First-principles data

With SG4, we obtain for NbAlN2 [I4_1/amd] a mean atomic volume of 10 Å³ per atom.
With r2SCAN+D3(BJ), we obtain for KRbCdFCl3 [Imm2] a mean atomic volume of 26 Å³ per atom.
Calculations on kesterite Cu2CdGeS4 with PET-OMat-S (machine-learned potential) yield a mean atomic volume of 20 Å³ per atom. When Cu2CdGeS4 (Pmn21) is measured, the volume is 19.85 Å³/atom (diffraction).
Calculations on ScCoAl5 [P4/mmm] with MACE-MPA-0 (machine-learned potential) yield a mean atomic volume of 16 Å³ per atom.
Calculations on Mo2NiRh [Cmmm] with r²SCAN yield a mean atomic volume of 14 Å³ per atom.
With PBEsol+SOC, we obtain for Ni3Sb [P6_3/mmc] a mean atomic volume of 12 Å³ per atom. Experimentally, Ni3Sb (Pmmn) has a volume of 13.02 Å³/atom (diffraction).
Calculations on Si4C3Ge [P-43m] (at 8 GPa) with r²SCAN yield a mean atomic volume of 12 Å³ per atom.
With HSE06, we obtain for La2Rh [P-3m1] a mean atomic volume of 35 Å³ per atom.
Calculations on Ti2Ni3Pd3 [C222] with HSE06 yield a mean atomic volume of 13 Å³ per atom.
Calculations on Mg3Ru [P6_3/mmc] with HSE03 yield a mean atomic volume of 17 Å³ per atom.
Calculations on HfNi2Si2 [I4/mmm] (uniaxial strain ∥ [001]: -2%) with LDA yield a mean atomic volume of 13 Å³ per atom.
Calculations on Zn2HgSe2Te [Cm] with r²SCAN yield a mean atomic volume of 27 Å³ per atom.